Computed values

Compound	Space group	System	Functional	Remark	Result	lab value
Rb₂HgSnTe₄	I-42m	-	r²SCAN+rVV10	-	calculated band-gap energy 0.79 eV	-
V₁₃Mo₂₆C₂₆O	R3	no spin	r2SCAN meta-GGA	-	calculated band-gap energy 0.00 eV	-
La₁₆Bi₁₅GaO₄₈	R3	-	HSE06 hybrid DFT	-	total magnetic moment per atom 0.00 μB/atom	-
Gd₃NiSi₂	Pnma	-	r2SCAN meta-GGA	-	E_f -0.76 eV/atom	-
Cd4TeSe3	Pmm2	-	HSE06 hybrid DFT	-	calculated band-gap energy 1.28 eV	-
D03 Fe₃Ni	-	-	r2SCAN meta-GGA	-	E_f -0.04 eV/atom	-
Ta₂V₃C₄	C2/m	(31-2) face	r2SCAN meta-GGA	-	surface energy σ 1.75 J m⁻²	-
Sr₅Mn₅O₁₃	P4/m	-	r²SCAN+U	-	shear modulus 86 GPa; elastic modulus 213 GPa	-
ZrTe₃	P2₁/m	-	r²SCAN+rVV10	-	calculated band-gap energy 0.00 eV	band gap = 0 eV (monoclinic, a metal, no gap)
Hf₁₅NbC₈N₈	P1	-	r2SCAN meta-GGA	-	calculated band-gap energy 0.00 eV	-
Y₅CuTe₄	I4/m	(001) face	the study of adsorption in HSE06 (starting from r²SCAN's structures)	-	E_ads of CO (HSE06) -1.92 eV	-
Gd3Al5O12	Ia-3d	-	an estimate of Ce³⁺'s light (PBEsol ΔSCF and a learned potential's force constants)	-	estimated ΔE_Stokes(Ce³⁺) 0.23 eV; estimated bandwidth of each component of the Ce³⁺ emission doublet at 300 K 208 meV	-
TcZn₁₅Sn₁₆As₂₄N₈	P1	-	r2SCAN meta-GGA	-	volumetric mass density 5.85 g/cm^3; energy relative to the most stable decomposition products 120 meV atom⁻¹; cohesive energy per atom 3.03 eV/atom; electronic density of states at the Fermi level N(E_F) 0.09 per eV per atom	-
Ba₂F₅	R-3m	(02-21) face	r²SCAN+rVV10	-	surface energy σ 0.41 J m⁻²	-
Ti₄SiN₃	P6₃/mmc	(10-10) face	r2SCAN meta-GGA	-	surface energy σ 1.65 J m⁻²	-
Sr₃Cu₂O₆	I4/mmm	-	r2SCAN meta-GGA	with most of the surface rearranged	elongation of the equilibrium crystal habit 1; Wulff shape flatness 1.268; Wulff-shape surface energy Σγ_hkl A_hkl/ΣA_hkl 0.78 J m⁻²; formation energy at a particle size of 5 nm -1.894 eV/atom; sphericity Ψ of the equilibrium particle shape 0.90	-
Zr6CoGa2	P-62m	compare: mixture	DFT-LDA	-	calculated LDA band gap 0.00 eV	-
Hf₃Ir	I-42m	nitrogen interstitial defect	r2SCAN meta-GGA	-	binding energy (BE) of one additional N atom 3.07 eV; excess volume of the cell with one added N atom over the pristine cell 10.5 Å³; net spin moment change of the simulation cell after inserting one nitrogen atom -1.08 Bohr magnetons	-
orthorhombic La2CoO4	Cmce	-	HSE06 hybrid DFT	-	calculated band-gap energy 3.07 eV	-
sinoite (Si₂ON₂)	-	sodium interstitial defect	r²SCAN, against HSE06's band edges	-	donor level below the CBM 0.98 eV; acceptor level position above E_v 5.63 eV; distance of the deepest charge transition level from the closer band edge 0.98 eV	-
ilmenite-type NiMnO₃	R-3	start: r²SCAN	DFT (r²SCAN)	-	E_g (r2SCAN starting point of G0W0) 1.73 eV	-
MgPt₅Si	P4/mmm	(113) face	r2SCAN meta-GGA	-	surface energy σ 1.80 J m⁻²	-
ScAlN2	Pna21	-	r2SCAN meta-GGA	-	total magnetic moment per atom 0.00 μB/atom	-
Zn₃₂S₃₁	R3m	no spin	r2SCAN meta-GGA	-	volume per atom 19.6 Å³ per atom	-